{"compound": "cubic perovskite lead titanium oxide", "observed": "PbTiO3 (P4mm): volume = 12.66 Å³/atom (90 K, diffraction)", "method": "PET-OMat-S+D3(BJ) (machine-learned potential)", "volume [Å³ per atom]": 12.3}
{"compound": "hexagonal trisodium phosphide", "space_group": "P63/mmc", "observed": "volume = 23.32 Å³/atom (165 K, diffraction)", "method": "PET-OMat-S (machine-learned potential)", "volume [Å³ per atom]": 23.6}
{"compound": "tetragonal Zn2CdHgTe4", "space_group": "P-42m", "method": "Stillinger-Weber (force field)", "volume [Å³ per atom]": 31.0}
{"compound": "hexagonal BaSr2Cl6", "space_group": "P-6", "method": "PET-OMat-S (machine-learned potential)", "volume [Å³ per atom]": 27.5}